Experimentally, Ti (P63/mmc) has a volume of 17.66 Å³/atom (diffraction). With DFT-PBE, we obtain for fcc titanium a mean atomic volume of 17.3 Å3/atom.
With optB88-vdW, we obtain for tetragonal platinous sulfide (-2% isotropic strain within the (001) plane) a min. optical phonon freq. at Γ (imag. as negative) of 101.4 cm^-1.
In experiments on ZrAg (P4/nmm), the volume is 19.85 Å³/atom (diffraction). With EAM (force field), we obtain for ZrAg (space group P4/mmm, No. 123) a mean atomic volume of 20.3 Å3/atom.
Calculations on InGaZnO4 (space group R3m) (+1.6% biaxial strain in the (0001) plane, other dimensions held) with DFT-PBE (remark: doubtful) yield a reciprocal of the direction-averaged inverse hole effective mass of 0.951 m0.
Calculations on Ba2HfPbO6 (space group P4/mmm) (-2.4% uniaxial strain along [001]) with r2SCAN+SOC yield a total energy per atom referenced to zero strain of 7.145 meV atom⁻¹ and a uniaxial stress (tension positive) of -6.508 GPa.
Calculations on ordered InP0.4As0.6 (space group Imm2, No. 44) (biaxially strained by +2% in the (010) plane, cell otherwise fixed) with GFN1-xTB (tight binding) (remark: without LO-TO splitting) yield a highest Γ-point phonon frequency of 320 cm^-1.
With DFT-PBE, we obtain for ZnSnSb2 (zinc tin antimonide) (space group P-4m2, No. 115) (remark: without LO-TO splitting) a highest Γ-point phonon frequency of 187 cm^-1.
Calculations on SnSi11 (space group P3m1, No. 156) (-0.75% isotropic strain within the (0001) plane) with DFT-PBEsol yield a near-Fermi-level density of states (DOS, window half-width ≈ 0.4 eV) of 0.085 states/eV per atom, a total energy per atom referenced to zero strain of 1.595 meV atom⁻¹ and a mean in-plane stress (negative in compression) of -1.560 GPa.
Calculations on ordered Hf0.5Zr0.5N (space group P-6m2, No. 187) with PET-MAD-S 1.6 (machine-learned potential) (remark: without LO-TO splitting) yield a highest Γ-point phonon frequency of 646 cm^-1.
In the lab, In (I4/mmm) shows a volume of 26.14 Å³/atom (diffraction). With SCAN, we obtain for In (indium metal) (space group Pm-3m, No. 221) a mean atomic volume of 27.6 Å3/atom.
With PET-OMAD-S (machine-learned potential), we obtain for TiTaCN (space group R3m, No. 160) a ΔE_f of -1.27 eV/atom.
With HSE06@PBE, we obtain for ordered SnS1.5Se0.5 (space group Imm2, No. 44) (under uniaxial strain of +2.4% in the [100] direction) a computed minimum vertical band gap of 1.611 eV.
With PBE+D3(BJ), we obtain for SrSn2 (space group P4332, No. 212) (remark: doubtful: it includes the strain energy of another functional's geometry) a ΔE_f of -0.42 eV/atom.
With DFT-PBEsol, we obtain for Hf3ZrCN3 (space group Pmm2) (-1% biaxial strain in the (001) plane) a distance from zirconium to the furthest atom in its first coordination sphere of 2.308 Å and a strain along the (001) plane normal of 0.637 %.
Calculations on PbCaW2S6 (space group P4/mmm, No. 123) with DFT (LDA) (remark: doubtful: it includes the strain energy of another functional's geometry) yield a ΔE_f of -0.63 eV/atom.
Calculations on GaAl6N7 (space group R3m, No. 160) (10 GPa) with SevenNet-l3i5+D3(BJ) (machine-learned potential) yield a mean atomic volume of 10.1 Å3/atom.
Calculations on HFeSe2 (space group Cmcm, No. 63) with DFT-r2SCAN yield a magnetic moment per atom of 0.34 μB per atom.
With WC, we obtain for MgSnN2 (magnesium tin nitride) (space group P-6m2, No. 187) (remark: doubtful) a near-Fermi-level density of states (DOS, window half-width ≈ 0.2 eV) of 0.054 states/eV per atom.
Calculations on Mg2CdSn5O8 (space group Pm) (at 6 GPa) with PBEsol+D3(BJ) yield a computed band-gap energy of 0.00 eV.
With PET-MAD-S 1.6 (machine-learned potential), we obtain for Ba3SnNb2O9 (space group P-3m1, No. 164) (under +0.75% shear between [11-20] and [1-100]) a total energy per atom referenced to zero strain of 0.163 meV atom⁻¹ and a shear stress τ of 0.456 GPa.
With GFN1-xTB (tight binding), we obtain for NbWS3Se (space group C2/m, No. 12) (-0.75% isotropic strain within the (100) plane) a mean in-plane stress (negative in compression) of -1.285 GPa.
Calculations on Sc2CoSiN4 (space group P-6m2) with DFT-PBEsol yield a maximum local spin moment of 1.081 μB.
With SevenNet-0 (machine-learned potential), we obtain for Bi2WO6 (bismuth tungsten oxide) (space group Aea2, No. 41) (under uniaxial strain of -1.6% in the [001] direction) a total energy per atom referenced to zero strain of 1.489 meV atom⁻¹ and a uniaxial stress (tension positive) of -2.106 GPa.
Calculations on FeAlBO4 (space group Pnma) with PBE+U yield a magnetic moment per atom of 0.00 μB per atom.
Calculations on CaPd2As2 (space group I4/mmm, No. 139) with DFT-PBE yield a (ρλ)_c of 10.53 10⁻¹⁶ Ω m².
Calculations on a sheet of NbWS2Se2 (-0.75% biaxial strain in its plane) with r2SCAN+rVV10 yield a near-Fermi-level density of states (DOS, window half-width ≈ 0.2 eV) of 0.491 states/eV per atom.
With SevenNet-0 (machine-learned potential), we obtain for TaSiC2 (space group P63mc, No. 186) (remark: doubtful: it relaxed to a cell whose proportions differ from the given one's by over 8%) a stiffness matrix element C44 of 71.38 GPa.
With PBE+D3(BJ), we obtain for TiPBr (space group P3m1, No. 156) (biaxially strained by -1.5% in the (0001) plane, cell otherwise fixed) a total energy per atom referenced to zero strain of 4.556 meV atom⁻¹ and a mean in-plane stress (negative in compression) of -2.181 GPa.
Calculations on MgGeO3 (magnesium metagermanate) (space group C2/m, No. 12) (+1.5% isotropic strain within the (001) plane) with DFT-PBEsol yield a total energy per atom referenced to zero strain of 2.175 meV atom⁻¹ and a mean in-plane stress (negative in compression) of 2.259 GPa.
With DFT-PBEsol, we obtain for ordered Sc0.25Ga0.5Al0.25N (space group Pm, No. 6) a crystal density of 4.696 g/cm3, an average nearest-neighbour interatomic distance of 1.929 Å, a unit-cell edge length a of 5.173 Å, a b-axis lattice constant of 3.240 Å, a length of lattice vector c of 5.642 Å and an angle between the a and c axes of the conventional cell of 90.11 degrees.
Calculations on HfCrNbN3 (space group I4mm, No. 107) (using the HfTiNbN3 cell parameters) with DFT-PBE yield a magnetic moment per atom of 0.37 μB per atom.
Calculations on ordered Mg0.25Zn0.75Se (space group Pm-3m, No. 221) with SevenNet-l3i5 (machine-learned potential) yield a Hill-averaged shear modulus G_H of 31.75 GPa, a Young's modulus (Voigt–Reuss–Hill average) of 82.50 GPa, a stiffness matrix element C11 of 105.0 GPa, a stiffness matrix element C12 of 50.20 GPa, a stiffness matrix element C44 of 35.05 GPa and a Poisson's ratio (Voigt–Reuss–Hill average) of 0.299.